Computed values

We ran DFT-PBE on hexagonal K₆CdTe₄ (#186) and found that its theoretical direct band gap is 1.655 eV. As measured, it has a band gap of 2.51 eV (powder, optical).